DFT-r2SCAN predicts that ZrFe₆Ge₆ [P6/mmm] (ferromagnetic order) (remark: doubtful) has an atomic volume of 14 Å³/atom. When ZrFe6Ge6 (P6/mmm) is measured, the volume is 13.59 Å³/atom (diffraction).